First-principles data

ordered ScTa0.5Nb0.5O4 in P2, [001] axis strained uniaxially by -2.25%
functional: DFT-r2SCAN
calculated band gap: 4.19 eV

B2NAs in P-6m2, constrained to the B2NP lattice
functional: HSEsol
calculated band gap: 0.00 eV

Hf2ZrGeO8 in R3m
functional: DFT-PBE
calculated band gap: 2.23 eV

Ga3PAsSb in Imm2, uniaxially strained by +2.4% along [001], zero transverse strain
functional: HSE06@PBE
calculated band gap: 0.82 eV

ordered SnS0.5Se0.5, free-standing 2D crystal
functional: PBE0@PBE
calculated band gap: 1.90 eV

CuPt-ordered GaP0.5As0.5, [11-20] axis strained uniaxially by +1.5%
functional: GW (G0W0 from PBE)
calculated band gap: 1.41 eV
measured: unstrained GaP0.5As0.5 (alloy, F-43m): band gap 2.0 eV (300 K)

tetragonal perovskite PbTiO3, [001] axis strained uniaxially by +1.6%
functional: PBE0
calculated band gap: 3.97 eV

ordered W0.5Mo0.5Se1.75Te0.25 in P3m1, (0001) in-plane biaxial strain of +2%
functional: HSE06@PBE
calculated band gap: 0.99 eV

ordered Hf0.5Zr0.5Se2 in P4/mmm
functional: PBE+rVV10L
calculated band gap: 0.00 eV

antiperovskite Ca3PbO, P = 2 GPa
functional: HSE03
calculated band gap: 0.19 eV

HfTe2 in P-3m1, (0001) in-plane biaxial strain of -1%
functional: DFT (LDA)
calculated band gap: 0.00 eV

SrSnF2I2, free-standing 2D crystal
functional: DFT-HSE06
remark: doubtful: the step to a band edge, which was taken from another method's bands, may not hold here
calculated band gap: 3.28 eV

ordered AlAs0.5Sb0.5 in P-4m2, constrained to the Ga2AsSb lattice
functional: PBE+D3(BJ)
calculated band gap: 0.70 eV

MgNb2S6 in P4_2/mnm
functional: RPBE
remark: doubtful: so small a gap may close between the k-points
calculated band gap: 0.03 eV

ordered In0.25Ga0.75Se in P3m1, [11-20] axis strained uniaxially by -1.2%
functional: HSE06+D3(BJ)
calculated band gap: 1.48 eV

ordered Hf0.5Zr0.5SnSe4, free-standing 2D crystal
functional: DFT-PBEsol
calculated band gap: 0.56 eV

rhombohedral double perovskite Ba2BiTaO6, (0001) in-plane biaxial strain of -2%
functional: DFT-HSE06
calculated band gap: 3.61 eV
measured: Ba2BiTaO6 (R-3): band gap 3.2 eV (film, 40 nm, optical absorption)

HgSnSTe in P4/mmm, at 1.5 GPa
functional: DFT (LDA)
calculated band gap: 0.00 eV

NaMgHBr2 in Pmmm, P = 1.5 GPa
functional: GW (G0W0 from PBE)
calculated band gap: 5.79 eV

14H-SiC, P = 7.5 GPa
functional: GFN1-xTB (tight binding)
calculated band gap: 2.17 eV
measured: SiC (4H, P63mc) at ambient pressure: band gap 3.2 eV (300 K)

YAlO3 in R32, (0001) in-plane biaxial strain of +2%
functional: PBE+D2
calculated band gap: 3.83 eV

Ag6AsPO8 in P23, P = 12 GPa
functional: DFT-PBEsol
calculated band gap: 0.00 eV

Sn4SiGe3 in P3m1, +3% biaxial strain in the (0001) plane, other dimensions held
functional: LAK
calculated band gap: 0.00 eV

hexagonal FeGe, FM spin arrangement
functional: DFT (LDA)
calculated band gap: 0.00 eV
measured: FeGe (hexagonal kagome (CoSn type), P6/mmm): band gap 0 eV (metallic, no gap)

Zn3S2Te in P3m1
functional: HSEsol
calculated band gap: 1.26 eV

ordered In0.5Ga1.5O3 in Cm, P = 12 GPa
functional: HSE06@PBE
calculated band gap: 3.87 eV
measured: In0.5Ga1.5O3 (alloy): band gap 4.55 eV (film)

MoSSe in P-6m2, P = 2 GPa
functional: DFT (LDA)
calculated band gap: 0.55 eV
measured: MoSSe (P3m1): optical gap 1.78 eV (film, 1 layer, 0 K, photoluminescence of the neutral exciton)

HgMg2SeTe2 in P3m1, (0001) in-plane biaxial strain of -1.2%
functional: DFT (LDA)
calculated band gap: 0.27 eV

ordered W0.25Mo0.75O3 in Pm, [100] axis strained uniaxially by -1.5%
functional: vdW-DF-cx
calculated band gap: 1.00 eV

CuFe5Se6 in P-3m1, [11-20] axis strained uniaxially by -2%
functional: DFT-PBEsol
calculated band gap: 0.00 eV

GaAl2N3 in P3m1, +2% biaxial strain in the (11-20) plane
functional: GW (G0W0 from PBE)
calculated band gap: 3.76 eV
measured: GaAl2N3 (alloy, P63mc): band gap 4.87 eV (film, optical transmittance and reflectance)

Y2Sc5N7 in R-3m, (0001) in-plane biaxial strain of -2.25%
functional: vdW-DF-cx
calculated band gap: 0.00 eV